DFT results

DFT (PBEsol) predicts that ordered AlP0.5Sb0.5 in R3m (-1.6% biaxial strain parallel to (11-20)) (remark: without LO-TO splitting) has a top zone-centre optical mode of 428 cm⁻¹. Stillinger-Weber (force field) gives Hg3S2Se in P31m (remark: without LO-TO splitting) a top zone-centre optical mode of 343 cm⁻¹. DFT (r2SCAN) gives Ga3LuO6 in Cm an electron effective mass of 0.29 m_e. DFT (PBEsol) gives Ga2PAs in P3m1 (-3% biaxial strain in the (10-10) plane) a length of lattice vector c of 6.252 Å, a mass density of 4.985 g/cm^3, a mean nearest-neighbor separation of 2.341 Å, a shortest Ga–X distance (X in the first shell) of 2.317 Å, a d_max from Ga to its first coordination shell of 2.404 Å and a perpendicular strain ε⊥ along the (10-10) normal of 1.828 %. DFT (LDA) gives MnCl2 in C2/m (-3% biaxial strain in the (001) plane) (remark: doubtful) a hole eff. mass (directional harmonic avg.) of 1.459 m_e. DFT (PBEsol) gives corundum-type In2O3 (uniaxial strain ∥ [0001]: +3%, transverse dimensions constant) a σ (uniaxial, tension positive) of 6.147 GPa. Experiment gives TiRu (Pm-3m) a volume of 14.47 Å³/atom (diffraction). PET-MAD-S 1.6 (machine-learned potential) predicts that B2 TiRu in Pm-3m has a volume per atom of 14.5 Å³/atom. DFT (PBEsol) gives Ag5CuSn2 in Pmm2 (-1.5% biaxial strain in the (001) plane) a volume per atom of 17.3 Å³/atom.